When InGaNAs (space group #25) is calculated with MACE-MPA-0 (machine-learned potential) (remark: doubtful: it relaxed to a cell whose proportions differ from the given one's by over 8%), the B_0 is 74 GPa.

We ran DFT-PBEsol on Sb4SSe5 (space group #12) and found that its V/N is 27 A^3/atom.

When La3TiSb5 (space group #193) (-3% [11-20] uniaxial strain) is calculated with LAK (remark: doubtful), the DOS within ~0.4 eV of E_F is 0.366 states/eV per atom.

We ran DFT-HSE06 on FeSi2 (space group Cmce) (+3% biaxial strain in the (100) plane) and found that its distance from silicon to the furthest atom in its first coordination sphere is 2.656 Å and its strain along the (100) plane normal is -1.339 %.

When LiZrRhSi (space group F-43m) is calculated with DFT-r2SCAN, the enthalpy of formation is -0.8 eV atom⁻¹.

When Zr3Se5Te (space group #146) (-3% (0001) biaxial strain) is calculated with TM, the DOS within ~0.2 eV of E_F is 0.110 states/eV per atom.

We ran AM05 on Pd2AgCu2In (space group #187) (in the Ni2AgCu2In lattice) and found that its calculated band-gap energy is 0.0 eV.

When Si4CSn3 (space group #160) (under 2 GPa) is calculated with DFT-r2SCAN, the V/N is 22 A^3/atom.

We ran DFT (LDA) on Cr (space group Im-3m) (+1% biaxial strain in the (001) plane, other dimensions held) and found that its calculated band-gap energy is 0.0 eV. When unstrained Cr (Im-3m) is measured, the band gap is 0 eV (a metal, no gap).

When CsNa2TaSe3O (space group Cm) (at 2 GPa) is calculated with DFT-r2SCAN, the directional harmonic mean hole mass ⟨1/m_h*⟩⁻¹ is 1.154 m0.

We ran LAK on Ag2MnTeO6 (space group R3) and found that its electron band mass is 0.52 m0.

When AgZn2GaO4 (space group #121) (under 8 GPa) is calculated with SevenNet-0 (machine-learned potential), the V/N is 12 A^3/atom.

We ran PET-OMat-S (machine-learned potential) on Sc2InGaN4 (space group #6) and found that its V/N is 14 A^3/atom.

We ran r²SCAN+D3(BJ) on C50H60N4S2 (space group #2) (under 4 GPa) and found that its distance from nitrogen to the furthest atom in its first coordination sphere is 1.156 Å and its dilatation ΔV/V is -16.87 %.

We ran DFT-PBEsol on Co3Mn2Ru2Ni (space group #115) and found that its enthalpy of formation is 0.1 eV atom⁻¹.

When V2PdAuS4 (space group #149) is calculated with PET-MAD-S 1.6 (machine-learned potential), the B_0 is 116 GPa.

We ran DFT-r2SCAN on YCoZn4 (space group #216) (under 10 GPa) and found that its V/N is 14 A^3/atom.

When HfCoSi (space group #62) (+2.4% (001) biaxial strain) is calculated with DFT-HSE06, the DOS within ~0.4 eV of E_F is 0.478 states/eV per atom.

When ScTiFe2 (space group #123) is calculated with DFT-PBEsol, the D_calc is 6.309 g/cc, the average nearest-neighbor distance is 2.561 Å, the a-axis lattice constant is 2.984 Å, the lattice parameter c is 6.047 Å and the average Fe-site bond length (13 nearest neighbors) is 2.730 Å.

When InCu7O4 (space group #12) is calculated with rSCAN, the electron band mass is 0.21 m0.

When tetragonal caesium lead bromide (+2.4% (001) biaxial strain) is calculated with DFT-PBEsol, the directional harmonic mean hole mass ⟨1/m_h*⟩⁻¹ is 0.190 m0, the ΔE vs. the undeformed cell is 4.697 meV per atom and the average in-plane stress (tensile positive) is 0.806 GPa. Experimentally, unstrained CsPbBr3 (Pnma) has a hole mass of 0.26 m_e (angle-resolved photoelectron spectroscopy).

When FeAl5 (space group #189) is calculated with SCAN+rVV10, the net magnetization is 0.1 Bohr magnetons per atom.

When lithium hexafluorostannate (space group #150) (+1% (10-10) biaxial strain) is calculated with DFT-r2SCAN, the lattice parameter c is 4.682 Å, the D_calc is 3.982 g/cc, the average nearest-neighbor distance is 1.963 Å, the shortest center-to-vertex distance in the Sn coordination polyhedron is 1.969 Å, the distance from tin to the furthest atom in its first coordination sphere is 1.978 Å and the strain along the (10-10) plane normal is -0.736 %.

When ZrV2O6 (space group Cm) (spins parallel) is calculated with DFT-HSE06, the net magnetization is 0.2 Bohr magnetons per atom.

When Nb4WMo3 (space group #139) (ordering with I4/mmm symmetry, 42% of pairs unlike) is calculated with DFT-r2SCAN, the D_calc is 10.47 g/cc, the average nearest-neighbor distance is 2.785 Å, the a-axis lattice constant is 4.554 Å and the lattice parameter c is 25.80 Å.

We ran DFT-r2SCAN on Ga2AlN2P (space group #44) and found that its D_calc is 4.521 g/cc, its average nearest-neighbor distance is 2.025 Å, its a-axis lattice constant is 3.402 Å, its cell length b is 3.423 Å, its lattice parameter c is 14.22 Å and its average P-site bond length (4 nearest neighbors) is 2.266 Å.

When Ag2ZnSiSSe3 (space group #8) is calculated with DFT-PBEsol (remark: doubtful), the directional harmonic mean hole mass ⟨1/m_h*⟩⁻¹ is 0.696 m0.

We ran DFT-r2SCAN on MoFe2B4 (space group #71) (+2% (001) biaxial strain) (remark: doubtful) and found that its lattice parameter c is 12.55 Å and its strain along the (001) plane normal is -0.872 %. In the lab, MoFe2B4 (Immm) shows a = 2.987, b = 3.097, c = 12.75 Å (single crystal, 293 K, single-crystal X-ray diffraction, on the paper's own axes).

We ran DFT-r2SCAN on BeHgSiSe4 (space group #82) and found that its electron band mass is 0.17 m0.

We ran DFT-HSE06 on Mn2PtPdNi2 (space group P4/mmm) (at 2 GPa) and found that its net magnetization is 1.8 Bohr magnetons per atom.

We ran DFT-PBEsol on BaSrCd2 (space group R3m) and found that its enthalpy of formation is -0.2 eV atom⁻¹.

When Mg2TiS4 (space group P-3m1) is calculated with DFT-r2SCAN, the D_calc is 2.550 g/cc, the average nearest-neighbor distance is 2.356 Å, the a-axis lattice constant is 7.436 Å, the lattice parameter c is 6.111 Å and the average Ti-site bond length (4 nearest neighbors) is 2.269 Å.